TcO(SeO3)·H2O (P21) / r2SCAN meta-GGA / calculated band gap 1.25 eV
NaLu2TaO4F4 (I-4) / r2SCAN meta-GGA / volume 12.4 Å³ per atom
RbFeF4 (P-6m2) / r²SCAN+U / calculated lowest direct bandgap 4.31 eV
MgZr2N3 (Immm) / r2SCAN meta-GGA / calculated band gap 0.00 eV
Fe4Rh5 (P4/mmm) / r2SCAN meta-GGA / maximum magnetic moment on an individual atom 3.45 Bohr magnetons / μ_0M 1.78 T / absolute value of the spin polarization at E_F 44 % / energetic preference for ferromagnetism over the lowest-lying alternative ordering 53 meV per magnetic atom
HSI (P21) / r²SCAN+rVV10 / total magnetic moment per atom 0.00 μB per atom
Fe2CoB (Pna21) / GGA-PBE / E_f -0.23 eV/atom
BaB4O7 (Pmn21) / G0W0 with the Bethe-Salpeter equation (from r²SCAN) / G0W0-BSE energy of the first direct exciton 9.42 eV / calculated excitonic binding energy entering the optical bandgap 1.11 eV
beta-Bi2O3 / HSE06 hybrid DFT / calculated lowest direct bandgap 2.56 eV [experiment: band gap = 2.58 eV (β, tetragonal)]
Sc2CS (R-3m) / r²SCAN+rVV10 / total magnetic moment per atom 0.00 μB per atom
Zr2AgAl3 (P63/mmc) / r2SCAN meta-GGA / calculated band gap 0.00 eV
K2Co(CO3)2 (P-1) / r²SCAN+rVV10 / crystallographic density D_x 3.32 g/cm^3 / energy relative to competing phases 6 meV/atom / E_coh per atom 5.29 eV/atom
α-PbSnF4 (P4/nmm) / r²SCAN+rVV10 / calculated band gap 3.63 eV [experiment: PbSnF4 (fluorite, Fm-3m): band gap = 3.5 eV (quenched to room temperature)]
NaMn2CuAs2 (Amm2) / r2SCAN meta-GGA / volume 18.9 Å³ per atom
MgMo2O7 (P42/m) / GGA-PBE / total magnetic moment per atom 0.00 μB per atom
Na2LiSn (F-43m) / r2SCAN meta-GGA / total magnetic moment per atom 0.00 μB per atom
TlPdBr3 (Pbam) / r²SCAN+rVV10 / E_f -0.62 eV/atom
FeO (Immm), start: HSE06 / G0W0 from HSE06 / HSE06+G0W0 band gap 2.07 eV / G0W0/HSE06 lowest spin-allowed direct bandgap 2.63 eV / spin splitting of the conduction band edge (HSE06+G0W0) 0.00 eV / energy separation between spin-up and spin-down valence band maxima from one-shot GW on HSE06 0.00 eV
post-perovskite CaPtO3 / r²SCAN+rVV10 / volume 11.3 Å³ per atom [experiment: volume = 11.40 Å³/atom (diffraction)]
CuPt-ordered Ga2AsP (R3m), gap: HSE06, wavelength: 589, thickness: 500 / r²SCAN+rVV10 / calculated Kane parameter E_p for the transition across the lowest direct bandgap 2.54 eV
CaCu2S2 (P-3m1) / r2SCAN meta-GGA / modulus of elasticity in shear 37 GPa / elastic modulus 98 GPa
Cu2IBr (I-42d) / r²SCAN+rVV10 / total magnetic moment per atom 0.00 μB per atom
Na2CuTe2 (I4/mmm) / r²SCAN+rVV10 / total magnetic moment per atom 0.00 μB per atom
CaPbTi2O6 (P4mm) / r2SCAN meta-GGA / E_f -2.96 eV/atom
KPt3Si (P4mm) / r2SCAN meta-GGA / crystallographic density D_x 11.73 g/cm^3 / E_coh per atom 4.96 eV/atom / density of states at the Fermi level 0.39 per eV per atom
BiSbBr2 (C2/m) / HSEsol / calculated lowest direct bandgap 1.29 eV / crystallographic density D_x 5.88 g/cm^3
NaCaPuF6 (P3) / r2SCAN meta-GGA / crystallographic density D_x 5.99 g/cm^3 / energy relative to competing phases 5 meV/atom / E_coh per atom 5.23 eV/atom
CoAuSe2Br4 (Fdd2), gap: HSE06, wavelength: 589, thickness: 500 / r²SCAN+rVV10 / calculated Kane parameter E_p for the transition across the lowest direct bandgap 0.05 eV
PtGaI7 (P-1) / r²SCAN+D4 / crystallographic density D_x 5.48 g/cm^3
PaFe4P12 (Im-3) / r2SCAN meta-GGA / crystallographic density D_x 5.88 g/cm^3 / energy relative to competing phases -17 meV/atom / E_coh per atom 4.42 eV/atom
HgSe (P4/nmm) / GGA-PBE / E_f -0.01 eV/atom [experiment: HgSe (F-43m): formation enthalpy = -43.3 kJ/mol]
TbAu2Ga7 (I4/mmm) / r2SCAN meta-GGA / volume 19.0 Å³ per atom